Simulation summary

hybrid DFT (HSE06) gives Cu2Na2SeTe (P-6m2, hexagonal) a cell volume per atom of 22.4 A^3/atom. WC predicts that AuBaLa2 (P4mm, tetragonal) has a cell volume per atom of 33.5 A^3/atom. GFN1-xTB (tight binding) gives wurtzite GaP (P63mc) (+1% biaxial strain in the (11-20) plane) a cell volume per atom of 22.9 A^3/atom. As measured, unstrained GaP (F-43m) has a volume of 20.24 Å³/atom (diffraction). DFT (PBEsol) gives Ca2OSnSr (P4/mmm, tetragonal) a cell volume per atom of 23.4 A^3/atom. DFT (LDA) predicts that O5Sc2Sr3Te (P4/mmm, tetragonal) has a cell volume per atom of 16.4 A^3/atom. MACE-MPA-0 (machine-learned potential) predicts that Cd4S6SeZn3 (R3m, rhombohedral) (P = 3 GPa) has a cell volume per atom of 22.9 A^3/atom. rSCAN predicts that CsLaS2 (R3m, rhombohedral) has a cell volume per atom of 32.8 A^3/atom. mBEEF predicts that Ag3Pt (Pm-3m, cubic) (+2% equibiaxial strain in (111)) has a cell volume per atom of 16.8 A^3/atom. MACE-MPA-0 (machine-learned potential) gives BaIn2O4 (P6_322, hexagonal) a cell volume per atom of 20.2 A^3/atom. When BaIn2O4 (P21/c) is measured, the volume is 14.68 Å³/atom (diffraction). DFT (r2SCAN) predicts that BaInSb (P3m1, trigonal) has a cell volume per atom of 36.6 A^3/atom. TM predicts that full-Heusler AuBa2Sb has a cell volume per atom of 33.9 A^3/atom. PET-OMat-S (machine-learned potential) gives Ag2AlY (Fm-3m, cubic) a cell volume per atom of 20.0 A^3/atom. DFT (LDA) predicts that Au4BaO4Sr (I-4m2, tetragonal) has a cell volume per atom of 17.4 A^3/atom. DFT (PBEsol) predicts that LuNi2P2 (P-3m1, trigonal) has a cell volume per atom of 14.7 A^3/atom. MACE-MPA-0 (machine-learned potential) predicts that MoCoP (P-62m) has a cell volume per atom of 11.9 A^3/atom. DFT (r2SCAN) predicts that lithium hexafluorotitanate (P-31m, trigonal) has a cell volume per atom of 10.0 A^3/atom. As measured, Li2TiF6 (P42/mnm) has a volume of 10.64 Å³/atom (diffraction). DFT (LDA) gives AgNiTi2 (P4mm, tetragonal) a cell volume per atom of 14.3 A^3/atom. DFT (PBEsol) gives ordered Si0.5Ge0.125Sn0.375 (Pmm2, orthorhombic) (-0.8% equibiaxial strain in (010)) a cell volume per atom of 25.0 A^3/atom. optB88-vdW predicts that Au2CsKSe2 (Amm2, orthorhombic) has a cell volume per atom of 32.6 A^3/atom. DFT (r2SCAN) gives CuGaTe4Zn2 (I-42m, tetragonal) a cell volume per atom of 27.9 A^3/atom. DFT (PBEsol) predicts that calcium pyrotantalate (Fd-3m, cubic) has a cell volume per atom of 12.8 A^3/atom. Measurements on it find a volume of 12.67 Å³/atom (diffraction). r²SCAN+D3(BJ) gives AsCl3Mg3 (Pm-3m, cubic) a cell volume per atom of 20.7 A^3/atom. DFT (r2SCAN) gives Cl6Cs2FrI3 (C2/m, monoclinic) a cell volume per atom of 36.7 A^3/atom. OFR2 predicts that HfRuCoAl (F-43m) has a cell volume per atom of 14.1 A^3/atom. PET-OMat-S (machine-learned potential) predicts that Al2GaInN4 (P-42m, tetragonal) (+1% equibiaxial strain in (001)) has a cell volume per atom of 12.3 A^3/atom. DFT (PBEsol) predicts that Ge3SiO8 (Immm) has a cell volume per atom of 9.0 A^3/atom. DFT (PBEsol) predicts that Ir4Mn (I4/m, tetragonal) (remark: not the ground state) has a cell volume per atom of 13.5 A^3/atom. PET-OMat-S (machine-learned potential) gives RuSn2 (I4/mcm, tetragonal) a cell volume per atom of 20.1 A^3/atom. Measurements on it find a volume of 19.37 Å³/atom (diffraction). DFT (r2SCAN) gives AuNaP2 (Cm, monoclinic) (remark: doubtful: it relaxed to a cell whose proportions differ from the given one's by over 8%) a cell volume per atom of 23.0 A^3/atom. r²SCAN+rVV10 gives delafossite AgAlO2 (R-3m) (at 6 GPa) a cell volume per atom of 10.6 A^3/atom. In the lab, AgAlO2 (P63/mmc) at ambient pressure shows a volume of 11.09 Å³/atom (diffraction). DFT (PBEsol) predicts that BaPdCdGa (R3m) has a cell volume per atom of 25.5 A^3/atom. GFN1-xTB (tight binding) predicts that In4P3Sb (R3m) has a cell volume per atom of 28.2 A^3/atom.